Simulation summary

Q: What does PBEsol give for TiNi$_6$Ge$_6$ (P6/mmm, No. 191) (remark: without LO-TO splitting)?
A: The highest phonon wavenumber at q = 0 (without LO–TO splitting) is 362 cm-1.

Q: What does PBEsol give for SnCl$_2$F (I4/mmm, No. 139) (P = 4 GPa)?
A: The cell volume per atom is 26.7 Å3/atom.

Task: estimate the PET-OMAD-S (machine-learned potential) result for V$_4$Mo$_3$ (I4/mmm, No. 139).
Answer: elastic stiffness constant C$_{44}$ 26.20 GPa, Hill-averaged Poisson ratio 0.396, longitudinal wave velocity of the polycrystalline aggregate 5.631 km s⁻¹, speed of sound (shear waves, polycrystal) 2.340 km s⁻¹ and Debye temperature Θ$_D$ from the average sound velocity 327.7 K

Task: estimate the LDA result for AuCu$_2$Al (F$\bar{4}$3m, No. 216).
Answer: calculated band gap E$_g$ 0.00 eV

Q: What does PBEsol give for La2ScAlO6 (R-3)?
A: The cell volume per atom is 11.9 Å3/atom.

Task: estimate the PBEsol result for MnZn (P4/mmm) (spins up-up-down).
Answer: magnetic moment 0.43 Bohr magnetons per atom

Task: estimate the PBEsol result for AlB$_3$N$_4$ (R3m, No. 160).
Answer: cell volume per atom 7.0 Å3/atom

Task: estimate the rVV10 result for CrBrI$_2$ (Amm2, No. 38) (remark: not the ground state).
Answer: formation energy -0.84 eV/atom

Q: What does r2SCAN give for Cs$_2$CuAuCl$_2$Br$_4$ (I4/mmm, No. 139) (-3% [100] uniaxial strain, lateral dimensions fixed)?
A: The CBM effective mass is 0.23 m0.

Task: estimate the AM05 result for MgMnCoPt (P$\bar{4}$2m, No. 111).
Answer: calculated band gap E$_g$ 0.00 eV

Q: What does r2SCAN give for RbAgF$_6$ (R$\bar{3}$m, No. 166)?
A: The formation energy is -1.51 eV/atom.

Task: estimate the WC result for TiNiGe4 (F222).
Answer: near-Fermi-level density of states (DOS, window half-width ≈ 0.2 eV) 0.549 states/eV per atom

Q: What does MACE-MPA-0 (machine-learned potential) give for Ni$_6$ZnGe (P$\bar{6}$m2, No. 187)?
A: The elastic stiffness constant C$_{44}$ is 46.26 GPa, the Hill-averaged Poisson ratio is 0.345, the longitudinal wave velocity of the polycrystalline aggregate is 5.273 km s⁻¹, the speed of sound (shear waves, polycrystal) is 2.565 km s⁻¹ and the Debye temperature Θ$_D$ from the average sound velocity is 381.2 K.

Q: What does CHGNet 0.3.0 (machine-learned potential) give for CsNpCuS$_3$ (Cmcm, No. 63)?
A: The cell volume per atom is 26.2 Å3/atom.
In the lab, CsNpCuS3 (Cmcm) shows a volume of 25.55 Å³/atom (100 K, diffraction).

Q: What does PBEsol give for InAl3N4 (Pm) (+1% biaxial strain in the (001) plane)?
A: The cell volume per atom is 11.8 Å3/atom.

Task: estimate the mBJ result for NaAlS$_2$ (R$\bar{3}$m, No. 166) (in the AgAlS$_2$ lattice).
Answer: calculated minimum direct band gap 4.331 eV

Task: estimate the HSE06 result for BeZn5Se2Te4 (P3m1).
Answer: calculated minimum direct band gap 1.685 eV and direction-averaged hole mass m$_h$ (harmonic mean) 0.324 m0

Q: What does HSE06 give for BeCdHgSe$_3$ (P3m1, No. 156) ((0001)-plane biaxial strain: +1%, cell clamped out of plane)?
A: The average nearest-neighbour interatomic distance is 2.456 Å, the shortest Se–neighbor distance in the first coordination shell is 2.189 Å and the distance from selenium to the furthest atom in its first coordination sphere is 2.649 Å.

Task: estimate the r2SCAN result for ordered ZrVSi$_{0.25}$Ge$_{0.75}$ (Pm, No. 6).
Answer: formation energy -0.73 eV/atom

Q: What does PBEsol give for MnBeSe$_2$ (I$\bar{4}$2d, No. 122) (in the MgBeSe$_2$ lattice)?
A: The maximum local spin moment is 4.187 μB.

Task: estimate the HSE06 result for half-Heusler UPtSn.
Answer: cell volume per atom 24.6 Å3/atom
As measured, it has a volume of 24.14 Å³/atom (diffraction).

Q: What does PBEsol give for Ni2S3 (R-3)?
A: The formation energy is -0.39 eV/atom.

Q: What does HSE06 give for Mg$_3$Zn$_3$S$_2$Se$_4$ (P3m1, No. 156) (P = 4 GPa)?
A: The calculated band gap E$_g$ is 3.11 eV.

Task: estimate the HSE06 result for Sr$_2$CuFeO$_3$Se (P4/nmm, No. 129) (in the Ca$_2$CuFeO$_3$Se lattice).
Answer: magnetic moment 0.62 Bohr magnetons per atom